Simulation summary

With LDA, we obtain for L10 MnPd ([110] axis strained uniaxially by -1.5%) an atomic volume of 13.5 Å3/atom. Experiment gives unstrained MnPd (P4/mmm) a volume of 14.84 Å³/atom (diffraction).
Calculations on hexagonal AsAuCa in P6₃mc, #186 with r2SCAN (remark: doubtful) yield an atomic volume of 22.4 Å3/atom.
Calculations on hexagonal AlKSi in P-6m2, #187 with GAM yield an atomic volume of 28.4 Å3/atom.
Calculations on tetragonal ordered Hf₁.₅Zr₀.₅Sn in P-4m2, #115 with HSE06 yield an atomic volume of 22.5 Å3/atom.
With HSE06, we obtain for trigonal Al₃InNP₃ in P3m1, #156 an atomic volume of 18.9 Å3/atom.
Calculations on B2AsP in Cm with LDA yield an atomic volume of 12.3 Å3/atom.
Calculations on tetragonal AgBaLiY in I4/mmm, #139 with SevenNet-l3i5 (machine-learned potential) yield an atomic volume of 31.4 Å3/atom.
With PET-OMAD-S (machine-learned potential), we obtain for tetragonal BiBr₂CaClPb₂ in P4/mmm, #123 an atomic volume of 33.8 Å3/atom.